First-principles data

KSbS2 (C2/c), (001) surface, 14.8 Å film by DFT-r2SCAN => theoretical Eg^dir 1.645 eV; vs lab value: bulk KSbS2 (C2/c): band gap 1.67 eV (polycrystal, 300 K, database entry flagged as not calculated)
ordered Mg0.8Cd0.2S (I-4m2), (100) surface, 8.1 Å film by DFT-HSE06 => theoretical Eg^dir 3.693 eV